DFT results

KTl2TaO4 (Cm), -0.5% (001) biaxial strain | DFT (r2SCAN) | mean atomic volume: 21 Å³ per atom
Ba2AuCuAl6 (R-3m) | hybrid DFT (HSE06) | mean atomic volume: 24 Å³ per atom
Gd2O3 (R-3c) | r²SCANh | mean atomic volume: 15 Å³ per atom; vs measured: Gd2O3 (Ia-3): volume = 15.80 Å³/atom (293 K, diffraction)
sulfur (C222_1), -0.75% (001) biaxial strain | DFT (LDA) | mean atomic volume: 22 Å³ per atom; vs measured: unstrained S (Fddd): volume = 25.52 Å³/atom (diffraction)
Zr4CN3 (I4/mmm) | hybrid DFT (HSE06) | mean atomic volume: 12 Å³ per atom
boron arsenide (R-3m) | DFT (PBEsol) | mean atomic volume: 14 Å³ per atom; vs measured: BAs (F-43m): volume = 13.63 Å³/atom (diffraction)
CuAgZnSiTe4 (I-4) | DFT (PBEsol) | mean atomic volume: 27 Å³ per atom
Hf3SiC (Pm-3m) | DFT (LDA) | mean atomic volume: 16 Å³ per atom
NbWTe4 (P2/m) | BEEF-vdW | mean atomic volume: 28 Å³ per atom
AgCuCdSiTe4 (I-4) | DFT (PBEsol) | mean atomic volume: 29 Å³ per atom
ordered SrS0.5Se0.5 (R3m) | vdW-DF3-opt1 | mean atomic volume: 28 Å³ per atom
hexagonal GaTe (P63/mmc) | HSE06+D3(BJ) | mean atomic volume: 29 Å³ per atom; vs measured: GaTe (C2/m): volume = 29.94 Å³/atom (diffraction)
calcium nitride fluoride (R-3m) | BLYP | mean atomic volume: 16 Å³ per atom
TiVB4 (P6/mmm), (1+1) SL | OFR2 | mean atomic volume: 8 Å³ per atom
Rb2CdF6 (Fm-3m) | DFT (LDA) | mean atomic volume: 15 Å³ per atom
Ba3GaN3 (P6_3/m) | DFT (r2SCAN) | mean atomic volume: 23 Å³ per atom
Hg2Zn3SSe4 (R3m), +3.6% biaxial strain in the (11-20) plane | Stillinger-Weber (force field) | mean atomic volume: 25 Å³ per atom
Ir4P4TeS3 (R3) | DFT (LDA) | mean atomic volume: 16 Å³ per atom
Al4N3As (Pmm2) | MS0 | mean atomic volume: 13 Å³ per atom
monoclinic silver carbonate | CAM-B3LYP (remark: doubtful: it relaxed to a cell whose proportions differ from the given one's by over 8%) | mean atomic volume: 14 Å³ per atom; vs measured: volume = 12.57 Å³/atom (diffraction)
BaAuAgGe2 (I-4m2) | SCAN+rVV10 | mean atomic volume: 22 Å³ per atom
TiTaCu2 (P-6m2) | hybrid DFT (HSE06) | mean atomic volume: 15 Å³ per atom
ordered Zn0.5Cd0.5SnSb2 (I-4) | B3PW91 | mean atomic volume: 34 Å³ per atom
Al2InGa (P4/mmm) | hybrid DFT (HSE06) | mean atomic volume: 19 Å³ per atom